{"compound": "trigonal ordered Hg₀.₅Zn₀.₅Se", "space_group": "No. 156", "system": "point defect Ga_Zn (site 4 of 4), sublattice concentration 1/12", "method": "r2SCAN meta-GGA", "lattice constant a [Å]": 4.182, "lattice constant c [Å]": 27.73, "mean distance from the doped site to its 4 nearest neighbours [Å]": 2.512, "change in volume per atom [%]": 1.009}
{"compound": "monoclinic Sb₄O₅Cl₂", "space_group": "No. 14", "method": "r2SCAN meta-GGA", "lattice constant a [Å]": 6.349, "lattice constant b [Å]": 5.164, "lattice constant c [Å]": 13.54, "expt.": "a = 6.244, b = 5.114, c = 13.55 Å (single crystal, 293 K, single-crystal X-ray diffraction, on the paper's own axes)"}
{"compound": "orthorhombic IrY₃O₇", "space_group": "No. 20", "method": "DFT (PBEsol)", "remark": "not the ground state", "lattice constant a [Å]": 7.370, "lattice constant b [Å]": 10.39, "lattice constant c [Å]": 7.329, "density [g/cm³]": 6.754, "mean distance to the nearest neighbour [Å]": 2.081, "mean distance from Ir to its 6 nearest neighbours [Å]": 1.969}
{"compound": "orthorhombic Bi₂Pt₂HfMg", "space_group": "No. 43", "system": "point defect Zr_Hf, sublattice concentration 1/4", "method": "r2SCAN meta-GGA", "lattice constant a [Å]": 9.166, "lattice constant b [Å]": 9.169, "lattice constant c [Å]": 12.99, "mean distance from the doped site to its 4 nearest neighbours [Å]": 2.761, "change in volume per atom [%]": 0.142}
{"compound": "AgCuS6", "space_group": "C2/m", "method": "r2SCAN+D3(BJ)", "lattice constant a [Å]": 14.12, "lattice constant b [Å]": 3.580, "lattice constant c [Å]": 6.662, "density [g/cm³]": 3.614, "mean distance to the nearest neighbour [Å]": 2.120, "β of the conventional cell [°]": 96.96}
{"compound": "wurtzite BeO", "system": "point defect Ru_Be, dopant: Ru, 25%", "method": "r2SCAN meta-GGA", "lattice constant a [Å]": 2.731, "lattice constant c [Å]": 4.933, "mean distance from the doped site to its 4 nearest neighbours [Å]": 2.051, "change in volume per atom [%]": 15.84}
{"compound": "monoclinic HgAg₂GeSe₃Te", "space_group": "No. 8", "method": "r2SCAN meta-GGA", "lattice constant a [Å]": 8.636, "lattice constant b [Å]": 8.442, "lattice constant c [Å]": 7.420}
{"compound": "triclinic In₇P₆As", "space_group": "No. 1", "method": "DFT (PBEsol)", "lattice constant a [Å]": 4.180, "lattice constant b [Å]": 9.333, "lattice constant c [Å]": 10.23}
{"compound": "AgBSe₂", "system": "(110) slab, with a thickness of about 8 Å, orientation given in the ordered crystal's own axes", "method": "DFT (PBEsol)", "lattice constant a [Å]": 6.117, "lattice constant b [Å]": 6.117, "mean distance to the nearest neighbour [Å]": 2.145, "height between the outermost atoms [Å]": 7.390}
{"compound": "monoclinic Cu₅AsSe₆", "space_group": "No. 12", "method": "r2SCAN meta-GGA", "lattice constant a [Å]": 6.403, "lattice constant b [Å]": 10.94, "lattice constant c [Å]": 6.389}
{"compound": "trigonal Co₃Fe₂Ge", "space_group": "No. 164", "method": "r2SCAN meta-GGA", "lattice constant a [Å]": 4.025, "lattice constant c [Å]": 9.889, "density [g/cm³]": 8.643, "mean distance to the nearest neighbour [Å]": 2.453, "shortest distance between two atoms [Å]": 2.439}
{"compound": "cubic Bi₃Zr₄", "space_group": "No. 220", "system": "point defect Cd_Bi, sublattice concentration 1/12", "method": "r2SCAN meta-GGA", "lattice constant a [Å]": 8.803, "mean distance from the doped site to its 8 nearest neighbours [Å]": 3.033, "change in volume per atom [%]": -0.722}
{"compound": "tetragonal CoMn₂", "space_group": "No. 141", "method": "DFT (PBEsol)", "remark": "not the ground state; doubtful", "lattice constant a [Å]": 3.467, "lattice constant c [Å]": 20.79, "density [g/cm³]": 8.975, "mean distance to the nearest neighbour [Å]": 2.415, "shortest distance between two atoms [Å]": 2.405}
{"compound": "hexagonal Al₂Ag₃La", "space_group": "No. 191", "system": "point defect Pb_Al, sublattice concentration 1/12", "method": "r2SCAN meta-GGA", "lattice constant a [Å]": 5.773, "lattice constant c [Å]": 4.288, "mean distance from the doped site to its 6 nearest neighbours [Å]": 2.853, "change in volume per atom [%]": 1.935}
{"compound": "K2GeSe3", "space_group": "P-1", "system": "Rb substituting for K (site 1 of 2), 1 in 12", "method": "r2SCAN meta-GGA", "lattice constant a [Å]": 6.924, "lattice constant b [Å]": 7.489, "lattice constant c [Å]": 8.639, "mean distance from the doped site to its 6 nearest neighbours [Å]": 3.467, "change in volume per atom [%]": 0.775}
{"compound": "MnWN2", "space_group": "P63/mmc", "system": "Cr substituting for W, 1 in 8", "method": "DFT (PBEsol)", "lattice constant a [Å]": 2.813, "lattice constant c [Å]": 10.54, "mean distance from the doped site to its 6 nearest neighbours [Å]": 2.094, "change in volume per atom [%]": -1.571}
{"compound": "hexagonal GaIr₃Y₂", "space_group": "No. 194", "system": "point defect Zn_Ga, sublattice concentration 1/6", "method": "r2SCAN meta-GGA", "lattice constant a [Å]": 5.525, "lattice constant c [Å]": 8.086, "mean distance from the doped site to its 6 nearest neighbours [Å]": 2.611, "change in volume per atom [%]": -0.048}
{"compound": "cubic BeRu₂Cr", "space_group": "No. 225", "method": "DFT (PBEsol)", "lattice constant a [Å]": 5.703, "density [g/cm³]": 9.426, "mean distance to the nearest neighbour [Å]": 2.469, "mean distance from Be to its 8 nearest neighbours [Å]": 2.469}
{"compound": "TiSi7C8", "space_group": "Cm", "method": "r2SCAN meta-GGA", "lattice constant a [Å]": 21.12, "lattice constant b [Å]": 3.103, "lattice constant c [Å]": 5.388}
{"compound": "Al₆Cu₃Ir", "system": "(11-20) slab, approximately 8 Å thick", "method": "DFT (PBEsol)", "lattice constant a [Å]": 7.184, "lattice constant b [Å]": 9.967, "mean distance to the nearest neighbour [Å]": 2.452, "height between the outermost atoms [Å]": 6.364}
{"compound": "orthorhombic SnRbCl₃", "space_group": "No. 38", "method": "DFT (PBEsol)", "lattice constant a [Å]": 5.507, "lattice constant b [Å]": 7.614, "lattice constant c [Å]": 7.995, "density [g/cm³]": 3.076, "mean distance to the nearest neighbour [Å]": 2.861, "shortest distance between two atoms [Å]": 2.735}
{"compound": "monoclinic Al₂Ga₃P₃Sb₂", "space_group": "No. 8", "method": "r2SCAN meta-GGA", "lattice constant a [Å]": 6.992, "lattice constant b [Å]": 20.34, "lattice constant c [Å]": 4.055}
{"compound": "hexagonal NiTi₅Sb₃", "space_group": "No. 193", "system": "point defect Mg_Ti (8-fold site), sublattice concentration 1/20", "method": "r2SCAN meta-GGA", "lattice constant a [Å]": 8.156, "lattice constant c [Å]": 5.467, "mean distance from the doped site to its 8 nearest neighbours [Å]": 2.878, "change in volume per atom [%]": 0.890}
{"compound": "orthorhombic TiTa₂C₃", "space_group": "No. 47", "system": "point defect N_C (site 2 of 4), dopant: N, 16.7%", "method": "r2SCAN meta-GGA", "lattice constant a [Å]": 3.120, "lattice constant b [Å]": 4.400, "lattice constant c [Å]": 9.378, "mean distance from the doped site to its 6 nearest neighbours [Å]": 2.233, "change in volume per atom [%]": -0.737}
{"compound": "AgCd2GaSe4", "space_group": "Cm", "method": "HSE06 hybrid DFT", "lattice constant a [Å]": 15.50, "lattice constant b [Å]": 4.205, "lattice constant c [Å]": 7.443, "density [g/cm³]": 5.488, "mean distance to the nearest neighbour [Å]": 2.514, "β of the conventional cell [°]": 116.3, "expt.": "AgCd2GaSe4 (orthorhombic wurtzite superstructure): density 5.763 g/cm³ (calculated from lattice parameters)"}
{"compound": "tetragonal FeF₃", "space_group": "No. 141", "system": "point defect Mn_Fe, sublattice concentration 1/8", "method": "r2SCAN meta-GGA", "lattice constant a [Å]": 7.294, "lattice constant c [Å]": 10.36, "mean distance from the doped site to its 6 nearest neighbours [Å]": 1.918, "change in volume per atom [%]": -0.240}
{"compound": "tetragonal PbSe₂", "space_group": "No. 140", "method": "r2SCAN meta-GGA", "lattice constant a [Å]": 6.474, "lattice constant c [Å]": 7.812, "expt.": "a = 6.427, c = 7.703 Å (powder X-ray diffraction)"}
{"compound": "Sc₂S₃", "system": "point defect F_S (3-fold site) in a sheet, sublattice concentration 1/21", "method": "r2SCAN meta-GGA", "lattice constant a [Å]": 3.705, "height between the outermost atoms [Å]": 5.907, "mean distance from the doped site to its 3 nearest neighbours [Å]": 2.236, "change in area per atom [%]": -1.551}
{"compound": "tetragonal Ga₂AgSc₂", "space_group": "No. 127", "method": "r2SCAN meta-GGA", "lattice constant a [Å]": 6.754, "lattice constant c [Å]": 4.133, "density [g/cm³]": 5.941, "mean distance to the nearest neighbour [Å]": 2.668, "shortest distance between two atoms [Å]": 2.544}
{"compound": "monoclinic ZnCd₅Te₆", "space_group": "No. 6", "system": "point defect P_Te (site 5 of 6), sublattice concentration 1/12", "method": "r2SCAN meta-GGA", "lattice constant a [Å]": 7.844, "lattice constant b [Å]": 4.498, "lattice constant c [Å]": 11.22, "mean distance from the doped site to its 4 nearest neighbours [Å]": 2.443, "change in volume per atom [%]": -3.140}
{"compound": "trigonal AuMgP", "space_group": "No. 156", "method": "DFT (PBEsol)", "lattice constant a [Å]": 4.118, "lattice constant c [Å]": 8.078, "density [g/cm³]": 7.063, "mean distance to the nearest neighbour [Å]": 2.470, "shortest distance between two atoms [Å]": 2.323}
{"compound": "orthorhombic HfZn₂O₄", "space_group": "No. 55", "method": "r2SCAN meta-GGA", "lattice constant a [Å]": 5.228, "lattice constant b [Å]": 9.629, "lattice constant c [Å]": 3.246, "density [g/cm³]": 7.586, "mean distance to the nearest neighbour [Å]": 1.962, "shortest distance between two atoms [Å]": 1.934}